First-principles data

## orthorhombic Ca3Ga11 (No. 71)
r2SCAN results
shear modulus: 16 GPa
Young's modulus: 44 GPa

## monoclinic BaMg7Zn56O64 (No. 8)
r2SCAN results
density: 5.42 g/cm³
energy above competing phases: 23 meV/atom
cohesive energy: 3.95 eV/atom

## tetragonal Sc4Mg3 (No. 139)
PBEsol results
shear modulus: 28 GPa
Young's modulus: 70 GPa

## tetragonal PZO (No. 87)
HSEsol results
volume: 16.9 Å³ per atom
experimental value: PbZrO3 (Pbam): volume = 14.27 Å³/atom (100 K, diffraction)

## GdZnGa (P63/mmc)
r2SCAN results
calculated band gap: 0.00 eV

## InSb2S4I (C2/m)
r2SCAN+rVV10 results
bulk modulus: 33 GPa

## tetragonal BaSnCl2F2(112) surface (No. 99)
r2SCAN results
remark: perhaps lowered by a distortion
surface energy: 0.26 J/m²

## trigonal Cs2RbAs2Cl9 (No. 164)
r2SCAN+rVV10 results
volume: 28.9 Å³ per atom